Simulation summary

## Si5C3 [Cm, No. 8], +0.75% shear strain between [001] and [010]
DFT-LDA results
density of states within about 0.2 eV of the Fermi level: 0.108 states/eV per atom

## η-Hf3N2 [R-3m]
r²SCAN results
density of states within about 0.2 eV of the Fermi level: 0.255 states/eV per atom

## Nb2W3C2N3 [Pm, No. 6], +3% biaxial strain in the (010) plane, other dimensions held
DFT-LDA results
density of states within about 0.2 eV of the Fermi level: 0.174 states/eV per atom
mean in-plane stress, positive in tension: 24.19 GPa

## Ge2C [P3m1]
r²SCAN results
density of states within about 0.2 eV of the Fermi level: 0.141 states/eV per atom

## HfSnS2Te2 [P3m1, No. 156], +1% biaxial strain in the (0001) plane
optB88-vdW results
density of states within about 0.2 eV of the Fermi level: 0.255 states/eV per atom

## La2VMoN4 [P-6m2, No. 187], +2% biaxial strain in the (0001) plane
GGA-PBEsol results
density of states within about 0.2 eV of the Fermi level: 0.396 states/eV per atom
energy relative to the unstrained cell: 8.284 meV/atom
mean in-plane stress, positive in tension: 5.191 GPa

## FePt (iron platinum) [Pm-3m, No. 221]
r²SCAN results
remark: not the ground state
density of states within about 0.2 eV of the Fermi level: 1.053 states/eV per atom
mean Fermi velocity: 3.724 10⁵ m/s
spin polarisation near the Fermi level: -74.82 %
largest spin moment on one atom: 3.186 μB
experiment: FePt (P4/mmm): ordered moment = 2.8 μB (for Fe)

## PdPt3Ge4 [Pm]
DFT-LDA results
density of states within about 0.2 eV of the Fermi level: 0.278 states/eV per atom

## TaAl2 [Cmmm, No. 65]
LAK results
density of states within about 0.2 eV of the Fermi level: 0.410 states/eV per atom

## Pt4GeSi3 [Pm], +1% biaxial strain in the (001) plane
AM05 results
density of states within about 0.2 eV of the Fermi level: 0.250 states/eV per atom

## WReSe2Te2 [P-6m2]
DFT-LDA results
density of states within about 0.2 eV of the Fermi level: 0.438 states/eV per atom

## Hf3CN2 [P-3m1, No. 164], +1.6% biaxial strain in the (0001) plane
GGA-PBE results
density of states within about 0.2 eV of the Fermi level: 0.278 states/eV per atom
energy relative to the unstrained cell: 9.666 meV/atom
mean in-plane stress, positive in tension: 7.994 GPa

## Au2CuSn [C2/m, No. 12], at 0.5 GPa
GGA-PBE results
density of states within about 0.2 eV of the Fermi level: 0.269 states/eV per atom
mean Fermi velocity: 8.828 10⁵ m/s

## CaSc2NbO6 [R32, No. 155], at 3 GPa
GGA-PBE results
density of states within about 0.2 eV of the Fermi level: 0.441 states/eV per atom

## Ag2Te (silver telluride) [F-43m, No. 216], at 2 GPa
r²SCAN results
remark: doubtful: the average over energy may be far from the value at the Fermi level itself, and can even change the other way
density of states within about 0.2 eV of the Fermi level: 0.038 states/eV per atom

## NiH (nickel hydride) [Fm-3m, No. 225]
GGA-PBEsol results
remark: doubtful
density of states within about 0.2 eV of the Fermi level: 0.395 states/eV per atom

## LiAl (lithium aluminide) [Fd-3m, No. 227], on the lattice of LiIn
GGA-PBEsol results
density of states within about 0.2 eV of the Fermi level: 0.229 states/eV per atom
mean Fermi velocity: 5.847 10⁵ m/s

## Ga2Sb2SeTe5 [Cm, No. 8]
r²SCAN+rVV10 results
density of states within about 0.2 eV of the Fermi level: 0.325 states/eV per atom

## ZrMo3N4 [Cmmm, No. 65]
r²SCAN+SOC results
density of states within about 0.2 eV of the Fermi level: 0.551 states/eV per atom

## CaGa [Cmcm, No. 63], on the lattice of CaSi
GGA-PBE results
density of states within about 0.2 eV of the Fermi level: 0.701 states/eV per atom
Drude plasma energy (mean over directions): 4.014 eV
resistivity times mean free path, ρλ (mean over directions): 14.89 10⁻¹⁶ Ω m²

## Ru4Co3 [R3, No. 146], at 10 GPa
GGA-PBEsol results
density of states within about 0.2 eV of the Fermi level: 1.288 states/eV per atom

## Zr2VRu3Si3 [Amm2, No. 38]
GGA-PBEsol results
density of states within about 0.2 eV of the Fermi level: 0.630 states/eV per atom
spin polarisation near the Fermi level: 13.51 %
largest spin moment on one atom: 0.841 μB

## GaSn2 [Fm-3m, No. 225]
GGA-PBEsol results
remark: doubtful
density of states within about 0.2 eV of the Fermi level: 0.589 states/eV per atom
mean Fermi velocity: 10.12 10⁵ m/s

## BiCoS3 [P4mm, No. 99]
GGA-PBEsol results
density of states within about 0.2 eV of the Fermi level: 0.795 states/eV per atom